With r²SCAN, we obtain for Sr4Nb5O15 [C2/m] a net magnetic moment of 0.00 μB/atom.
Calculations on Hf4In3C2 [P63/mmc] with r²SCAN yield a volume of 18.6 Å³/atom.
Calculations on boron oxide [R-3] with optB86b-vdW yield a formation energy of -2.43 eV/atom. Measurements on B2O3 (phase not stated) find a formation enthalpy of -302 kcal/mol (298 K, crystalline).
With r2SCAN+U, we obtain for lead nickel vanadate(0001) surface [R-3] an ionization energy of 6.72 eV.
Calculations on CuSb(11-22) surface [P63/mmc] with r²SCAN yield a surface energy of 0.64 J/m2.
Calculations on Mg3Co2 [P4132] with r²SCAN yield a density of 4.07 g/cm³, a cohesive energy of 2.82 eV/atom and a states at Fermi level of 0.477 per eV per atom.
Calculations on uranyl metavanadate [Pnma] with r²SCAN yield a volume of 16.8 Å³/atom. In experiments on UV2O8 (Pnma), the volume is 15.90 Å³/atom (diffraction).
Calculations on LaTiO2N [I212121] with HSE yield a theoretical band gap of 2.29 eV.
With G0W0 with the Bethe-Salpeter equation (from r2SCAN), we obtain for CaSnO3 [Pnma] an energy of the lowest direct exciton by G0W0 and the Bethe-Salpeter equation of 4.67 eV and a theoretical binding energy of the exciton that the optical gap counts of 0.32 eV.
With HSEsol, we obtain for MgCd2O3 [C2/m] a net magnetic moment of 0.00 μB/atom.
With HSE06, as a correction to r2SCAN+rVV10, we obtain for Ti13W2O32(001) surface [C2] an ionisation energy by HSE06 of 9.69 eV and an electron affinity by HSE06 at the most stable face of 7.26 eV.
Calculations on the (001) surface of TaNiAs2 [Pnma] with RPBE yield an adsorption energy of H by RPBE of -0.13 eV.
With r²SCAN, we obtain for BaMo3O10 [P21/c] a theoretical band gap of 2.75 eV.
With HSE, we obtain for Be8B2Cl5F17 [Pm] a theoretical least direct gap of 6.41 eV.
With r²SCAN, we obtain for HfNbAl2 [I4/mmm] a volume of 17.6 Å³/atom.
Calculations on LiMgPtGa(0001) surface [P63mc] with r2SCAN+rVV10 yield a surface energy of 0.81 J/m2.